Compound  Symmetry  Case  measured  Method  Remark  Result
Ba3B2N4  P212121  -  -  r²SCAN  -  energy of formation -1.23 eV per atom
Zr₃O  R3̄c, No. 167  spin-orbit: if heavy  -  r²SCAN  -  phonon-limited resistivity at 300 K along the best direction in r2SCAN, with any correction for spin-orbit coupling 35.84 μΩ cm; ratio of the highest to the lowest resistivity by direction in r2SCAN, with any correction for spin-orbit coupling 2.30; phonon-limited resistivity at 77 K by Ziman's formula in r2SCAN, with any correction for spin-orbit coupling 8.18 μΩ cm; rise of the phonon-limited resistivity with temperature at 300 K in r2SCAN, with any correction for spin-orbit coupling 0.373 % per K; Drude lifetime of the electrons at 300 K 18.73 fs; plasma energy in r2SCAN 2.13 eV
MgCd2S3  Imm2  -  -  r²SCAN+rVV10  -  volume 24.1 Å³ per atom
KNa₂BN₂  I4/mmm, No. 139  -  -  r²SCAN  -  bulk modulus 48 GPa
CaZn₇O₈  P3m1, No. 156  -  -  Boltzmann equation in r²SCAN  -  ratio of the best direction's lattice thermal conductivity to the worst's at 300 K by the Boltzmann equation in r2SCAN 1.08; lattice thermal conductivity in its worst direction at 300 K by the Boltzmann equation in r2SCAN 12.64 W/(m K); mean width of the phonons, as a share of their frequency, in r2SCAN at 300 K 1.4 %; mean lattice thermal conductivity at 300 K by the Boltzmann equation in r2SCAN 12.98 W/(m K)
AgMgF₃  R3̄c, No. 167  -  -  HSE06  -  theoretical least direct gap 4.72 eV
Ca₂Cu₃SbO₆  R3̄c, No. 167  -  -  HSE06  -  theoretical band gap 2.79 eV
marcasite-type RuAs2  Pnnm  temperature: 300  thermal conductivity 16 W/(m K) (polycrystal, 295 K, laser flash)  HSE06  -  lattice thermal conductivity along c at 300 K by the Boltzmann equation in HSE06 48.54 W/(m K)
K2ZnTiO4  Pca21  -  -  HSE06  -  net moment 0.00 μB per atom
InGaAsP  R3m  -  -  r²SCAN  -  electron-phonon coupling λ with 0.05 holes per atom in r2SCAN 0.235; logarithmic mean energy of the phonons that couple with 0.05 holes per atom in r2SCAN 11.7 meV; superconducting temperature by anisotropic theory with 0.05 holes per atom in r2SCAN 0.0 K; superconducting temperature with 0.05 holes per atom in r2SCAN 0.0 K
Ta3O2  Aem2  -  -  HSE06  -  energy of formation -1.60 eV per atom
Sc₃Zr₂In₃  P6₃/mcm, No. 193  -  -  r²SCAN  -  net moment 0.00 μB per atom
Ba₃Zn₂P₄  C2/m, No. 12  -  -  r²SCAN  -  density 4.74 g/cm³; energy above competing phases 10 meV/atom; cohesive energy 3.53 eV/atom; states at Fermi level 0.05 per eV per atom
HfZn  Pm3̄m, No. 221  -  -  r²SCAN  -  volume 17.6 Å³ per atom
VCo2Ni  R-3m  -  -  r²SCAN, Reuss's bound at 300 K  -  Reuss bulk modulus at 300 K by r2SCAN 194.2 GPa
K₂BaCdP₂  Pmc2₁, No. 26  -  -  r²SCAN  -  bulk modulus 31 GPa
Zn₂SnGeP₄  I4̄, No. 82  -  -  r²SCAN's bands fitted to HSE06's (with spin-orbit coupling)  -  band gap of the bands used, in HSE06 with spin-orbit coupling 1.87 eV
Zr₄BN₃  R3̄m, No. 166  spin-orbit: if heavy  -  r²SCAN  -  resistivity at 300 K of a square wire 8 nm wide in r2SCAN, with any correction for spin-orbit coupling 47.7 μΩ cm
Sr3Ge2P4  P21/c  -  -  r²SCAN+rVV10  -  lowest optical vibration at Γ 48 cm⁻¹; highest vibration at Γ, with the longitudinal shift 377 cm⁻¹; largest principal static permittivity 16.1
Nb₃Te₂  I4/mmm, No. 139  -  -  r²SCAN+D4  -  energy of formation -0.42 eV per atom
TaVC  P3m1  -  -  Ziman's formula (on r²SCAN's electron-phonon coupling, with PBEsol's spin-orbit correction)  -  rise of the phonon-limited resistivity with temperature at 300 K in r2SCAN, with any correction for spin-orbit coupling 0.424 % per K
NiTeO4  P2/c  temperature: 300  -  Boltzmann equation in r²SCAN  without scattering by spins  mean lattice thermal conductivity at 300 K by the Boltzmann equation in r2SCAN 14.26 W/(m K); lattice thermal conductivity in its worst direction at 300 K by the Boltzmann equation in r2SCAN 12.07 W/(m K); ratio of the best direction's lattice thermal conductivity to the worst's at 300 K by the Boltzmann equation in r2SCAN 1.49
2H delafossite silver aluminium oxide  -  -  -  r²SCAN  -  lattice thermal conductivity in its best direction at 300 K by the Boltzmann equation in r2SCAN 44.73 W/(m K)
PrU₂O₆  P3̄m1, No. 164  -  -  r²SCAN  -  energy of formation -3.69 eV per atom